HSE06 hybrid DFT predicts that RuZrSr₃O₇ in No. 107 (at p = 4 GPa) has a highest spin moment of any atom of 1.210 Bohr magnetons. DFT (PBEsol) predicts that CuVI₂F in No. 12 (at p = 6 GPa) (remark: doubtful: differences from other cells or methods may come from unequal k-meshes, smearings or other settings) has a highest spin moment of any atom of 1.760 Bohr magnetons. WC gives CrWO₆ in No. 123 (remark: doubtful) a highest spin moment of any atom of 0.107 Bohr magnetons. DFT (PBE) gives Pt₄MnMg in No. 140 a highest spin moment of any atom of 3.360 Bohr magnetons. DFT (PBEsol) predicts that TlCu₂Se₂O₁₀ in No. 12 has a highest spin moment of any atom of 0.017 Bohr magnetons. In experiments on FeBr3 (R-3), the ordered moment is 4.9 μB (single crystal, for Fe, 4.8 K, single-crystal neutron diffraction). r2SCAN+rVV10 gives FeBr₃ (ferric bromide) in No. 148 a highest spin moment of any atom of 3.905 Bohr magnetons. PBE+U predicts that Ir₁₂Gd₂Sb₇ in No. 174 has a highest spin moment of any atom of 6.900 Bohr magnetons. r2SCAN meta-GGA gives Al₂Cr₂CdO₇ in No. 15 a highest spin moment of any atom of 2.860 Bohr magnetons. DFT-LDA gives ReNbSe₂Te₂ in No. 156 (remark: doubtful) a highest spin moment of any atom of 0.000 Bohr magnetons. DFT-LDA gives MnPbTe₂ in No. 12 a highest spin moment of any atom of 4.582 Bohr magnetons. LAK gives FeNbO₄ (iron orthoniobate) in No. 65 (AFM, alternating (001) planes) a highest spin moment of any atom of 4.141 Bohr magnetons. DFT (PBE) predicts that Cr₃Y₂Ge₅ in No. 15 has a highest spin moment of any atom of 2.220 Bohr magnetons. Experimentally, Nd2CuO4 (I4/mmm) has an ordered moment of 1.3 μB (for Nd, roughly, at 0.4 K, by neutron scattering, on a single crystal). HSE06 hybrid DFT predicts that Nd₂CuO₄ (neodymium cuprate) in No. 139 (under biaxial strain of -1.5% in the (001) plane) has a highest spin moment of any atom of 2.798 Bohr magnetons. PBE+U predicts that CoMnLi₂O₃ in No. 19 has a highest spin moment of any atom of 4.490 Bohr magnetons. When unstrained FePS3 (monoclinic layered, C2/m) is measured, the ordered moment is 4.52 μB (single crystal, for Fe, 2 K, single-crystal neutron diffraction). optB88-vdW gives FePS₃ (iron phosphorus trisulfide) in No. 12 (under biaxial strain of -1.2% in the (001) plane) (remark: not the ground state) a highest spin moment of any atom of 3.251 Bohr magnetons, a total energy per atom referenced to zero strain of 2.818 meV per atom and a mean biaxial stress (tension positive) of -1.909 GPa. RPBE gives a sheet of RuMnCl6 (remark: doubtful) a highest spin moment of any atom of 3.712 Bohr magnetons. Experimentally, unstrained BaMn2Bi2 (ThCr2Si2-type, I4/mmm) has an ordered moment of 3.83 μB (single crystal, for Mn, 4 K, single-crystal neutron diffraction). DFT (PBE) predicts that BaMn2Bi2 in I4/mmm (+3.6% biaxial strain in the (100) plane) has a highest spin moment of any atom of 3.809 Bohr magnetons. r2SCAN meta-GGA predicts that Hg₄MnO₅ in No. 156 has a highest spin moment of any atom of 4.440 Bohr magnetons. r2SCAN meta-GGA predicts that VTl₂F₅ in No. 63 has a highest spin moment of any atom of 1.860 Bohr magnetons. r2SCAN meta-GGA predicts that Cs2MnSn3O9 in P63/mmc has a highest spin moment of any atom of 2.940 Bohr magnetons. PBE+U gives Ag₅Sc₅Gd₄Ge₈ in No. 71 a highest spin moment of any atom of 6.980 Bohr magnetons. PBE+U predicts that Fe3NiCr8O16 in P1 has a highest spin moment of any atom of 3.700 Bohr magnetons. In the lab, unstrained Cu2MnSnS4 (I-42m) shows an ordered moment of 4.28 μB (single crystal, for Mn, 2 K, single-crystal neutron diffraction). HSEsol predicts that stannite copper manganese tin sulfide in No. 121 (+1.5% (001) biaxial strain, out-of-plane dimension fixed) has a highest spin moment of any atom of 4.203 Bohr magnetons. r2SCAN meta-GGA predicts that Ca2V3Ag2O10 in I4/mmm has a highest spin moment of any atom of 0.250 Bohr magnetons. HSEsol predicts that AlFeBi₂O₆ in No. 123 (remark: doubtful) has a highest spin moment of any atom of 0.855 Bohr magnetons. PBE+U gives Fe₂Rb₂As₂O₇ in No. 44 a highest spin moment of any atom of 4.180 Bohr magnetons. As measured, LaFeO3 (Pnma) at ambient pressure has an ordered moment of 4.65 μB (for Fe, 43 K, neutron powder diffraction). MS2 predicts that rhombohedral LaFeO3 in R-3c (at 6 GPa) has a highest spin moment of any atom of 3.859 Bohr magnetons. In experiments on VCuAgO4 (Pnma), the ordered moment is 0.13 μB (for Cu, 0.13 K, neutron powder diffraction). PBE+U gives VCuAgO₄ in No. 62 a highest spin moment of any atom of 0.480 Bohr magnetons. PBE+U predicts that NiBa₂O₃F in No. 129 has a highest spin moment of any atom of 1.540 Bohr magnetons. Measurements on BiFeO3 (R3c) find an ordered moment of 3.9 μB (for Fe, give or take 0.2, including the spin that spreads onto neighbouring oxygen, at 5 K, by inelastic neutron scattering, on a single crystal). r2SCAN meta-GGA predicts that rhombohedral BiFeO3 in R3c (at 20 GPa) has a highest spin moment of any atom of 3.889 Bohr magnetons. r2SCAN meta-GGA predicts that cubic lanthanum cobalt oxide in No. 221 (at p = 7.5 GPa) (remark: doubtful) has a highest spin moment of any atom of 1.474 Bohr magnetons. DFT (PBE) predicts that CoFe₂Y in No. 166 has a highest spin moment of any atom of 2.360 Bohr magnetons.